crystal & space group & functional & remark & result & measured \\
\hline
perovskite YTiO$_3$ & No. 62 & r2SCAN+U & - & largest atomic moment 0.68 μB; magnetisation 0.20 T; lead of parallel spins over the best other order 5 meV per magnetic atom & ordered moment 0.753 μB (for Ti, 2 K, neutron powder diffraction), saturation moment per atom 0.168 μB (orthorhombic GdFeO3-type perovskite, single crystal, 5 K, SQUID magnetometry) \\
Mn2C & I4/m & r2SCAN & - & largest atomic moment 2.93 μB; magnetisation 1.81 T; size of the spin polarisation at Fermi level 6 %; lead of parallel spins over the best other order 24 meV per magnetic atom & - \\
NiSb$_2$O$_6$ & No. 136 & r2SCAN+U & - & largest atomic moment 1.71 μB; magnetisation 0.00 T; lead of parallel spins over the best other order -6 meV per magnetic atom & ordered moment 1.6 μB (for Ni, 1.5 K, neutron powder diffraction) \\
Ca$_2$CuO$_2$I$_2$ & No. 124 & r2SCAN+U+rVV10 & - & largest atomic moment 0.59 μB; magnetisation 0.00 T; lead of parallel spins over the best other order -172 meV per magnetic atom & - \\
AlCrO$_3$ & No. 148 & HSE06 & - & largest atomic moment 2.43 μB; magnetisation 0.00 T; lead of parallel spins over the best other order -78 meV per magnetic atom & - \\
CuGeO3 & P21/m & r2SCAN+U+rVV10 & - & largest atomic moment 0.73 μB; magnetisation 0.00 T; lead of parallel spins over the best other order -13 meV per magnetic atom & - \\
Ba$_4$(CN$_2$)$_2$N & No. 12 & r2SCAN+rVV10 & - & largest atomic moment 0.33 μB; magnetisation 0.00 T; size of the spin polarisation at Fermi level 0.00 %; lead of parallel spins over the best other order -27 meV per magnetic atom & - \\
Li$_7$Co(O$_2$)$_8$ & No. 12 & r2SCANh & the magnetic order is undecided & largest atomic moment 0.42 μB; magnetisation 0.00 T & - \\
MoAs$_{23}$Te$_{12}$Se$_{24}$ & No. 1 & r2SCAN+rVV10 & the magnetic order is undecided & largest atomic moment 1.99 μB; magnetisation 0.02 T; lead of parallel spins over the best other order 0.0 meV per magnetic atom & - \\
MnF$_2$ & No. 61 & r2SCAN+U & - & largest atomic moment 4.26 μB; magnetisation 0.00 T; lead of parallel spins over the best other order -12 meV per magnetic atom & MnF2 (rutile, P42/mnm): ordered moment 5 μB (for Mn) \\
La$_7$Mo$_8$O$_{24}$ & No. 1 & r2SCAN+U & - & largest atomic moment 1.70 μB; magnetisation 0.07 T; lead of parallel spins over the best other order -78 meV per magnetic atom & - \\
Fe2Sb & P-3m1 & r2SCAN & the magnetic order is undecided & largest atomic moment 2.88 μB; magnetisation 1.35 T; size of the spin polarisation at Fermi level 14 %; lead of parallel spins over the best other order 2 meV per magnetic atom & - \\
TiVSe$_4$ & No. 10 & r2SCAN+rVV10 & - & largest atomic moment 1.32 μB; magnetisation 0.11 T; size of the spin polarisation at Fermi level 59 %; lead of parallel spins over the best other order 5 meV per magnetic atom & - \\
MnCo$_3$Ga$_4$ & No. 229 & OFR2 & the magnetic order is undecided & largest atomic moment 1.47 μB; magnetisation 0.06 T; size of the spin polarisation at Fermi level 58 %; lead of parallel spins over the best other order 6 meV per magnetic atom & - \\
Sr$_3$TaO$_6$ & No. 14 & r2SCAN & the magnetic order is undecided & largest atomic moment 0.23 μB; magnetisation 0.08 T; size of the spin polarisation at Fermi level 99 %; lead of parallel spins over the best other order 2 meV per magnetic atom & - \\
NiPd$_5$Pt$_2$ & No. 123 & r2SCAN & - & largest atomic moment 1.11 μB; magnetisation 0.37 T; size of the spin polarisation at Fermi level 62 %; lead of parallel spins over the best other order 31 meV per magnetic atom & - \\
WTc$_4$CoIr$_2$ & No. 38 & r2SCAN & - & largest atomic moment 1.29 μB; magnetisation 0.00 T; size of the spin polarisation at Fermi level 0.00 %; lead of parallel spins over the best other order -33 meV per magnetic atom & - \\
Co$_8$Mn$_7$CrS$_{16}$ & No. 81 & r2SCAN & the magnetic order is undecided & largest atomic moment 4.09 μB; magnetisation 0.39 T; lead of parallel spins over the best other order -219 meV per magnetic atom & - \\
NaMnFeO$_4$ & No. 59 & r2SCAN & the magnetic order is undecided & largest atomic moment 3.84 μB; magnetisation 0.00 T; lead of parallel spins over the best other order -50 meV per magnetic atom & - \\
Ac2InO2 & I4/mmm & r2SCAN & - & largest atomic moment 0.71 μB; magnetisation 0.00 T; lead of parallel spins over the best other order -51 meV per magnetic atom & - \\
MnTiO$_4$ & No. 18 & r2SCAN & - & largest atomic moment 2.42 μB; magnetisation 0.00 T; lead of parallel spins over the best other order -20 meV per magnetic atom & - \\
Ag$_7$Nb$_8$O$_{24}$ & No. 146 & r2SCAN & the magnetic order is undecided & largest atomic moment 0.10 μB; magnetisation 0.02 T; lead of parallel spins over the best other order 2 meV per magnetic atom & - \\
cubic perovskite BaFeO$_3$ & - & r2SCAN+U & - & largest atomic moment 3.60 μB; magnetisation 0.75 T; size of the spin polarisation at Fermi level 62 %; lead of parallel spins over the best other order 30 meV per magnetic atom & saturation moment per atom 0.7 μB (cubic perovskite, powder, in a saturating field, magnetisation) \\
9R-BaRuO$_3$ & No. 166 & r2SCAN & the magnetic order is undecided & largest atomic moment 0.87 μB; magnetisation 0.11 T; size of the spin polarisation at Fermi level 93 % & BaRuO3 (3C cubic perovskite, Pm-3m): saturation moment per atom 0.16 μB \\
CoRu$_3$ & No. 187 & r2SCAN & - & largest atomic moment 1.82 μB; magnetisation 0.37 T; size of the spin polarisation at Fermi level 15 %; lead of parallel spins over the best other order 22 meV per magnetic atom & - \\
Fe$_3$Ga$_2$Te$_2$ & No. 12 & r2SCAN & - & largest atomic moment 2.63 μB; magnetisation 0.00 T; size of the spin polarisation at Fermi level 0.00 % & - \\
Ti2Ta3W2N8 & P-6m2 & r2SCAN & - & largest atomic moment 0.66 μB; magnetisation 0.00 T; size of the spin polarisation at Fermi level 0.00 %; lead of parallel spins over the best other order -26.4 meV per magnetic atom & - \\
KTl3Cr2V2Cl10F2 & P1 & r2SCAN & the magnetic order is undecided & largest atomic moment 3.35 μB; magnetisation 0.00 T; lead of parallel spins over the best other order -83 meV per magnetic atom & - \\
Ti$_2$CBi & No. 12 & r2SCAN+rVV10 & the magnetic order is undecided & largest atomic moment 0.19 μB; magnetisation 0.01 T; size of the spin polarisation at Fermi level 0.00 %; lead of parallel spins over the best other order -1 meV per magnetic atom & - \\
Ti$_8$Ir$_4$PtAu$_3$Zn$_2$ & No. 65 & r2SCAN & the magnetic order is undecided & largest atomic moment 0.58 μB; magnetisation 0.04 T; size of the spin polarisation at Fermi level 7 % & - \\
CoFeN & No. 99 & r2SCAN & the magnetic order is undecided & largest atomic moment 2.83 μB; magnetisation 0.00 T; size of the spin polarisation at Fermi level 0.00 %; lead of parallel spins over the best other order -4 meV per magnetic atom & - \\
ScCo$_7$Ga$_{16}$ & No. 12 & r2SCAN & - & largest atomic moment 0.87 μB; magnetisation 0.11 T; size of the spin polarisation at Fermi level 48 % & - \\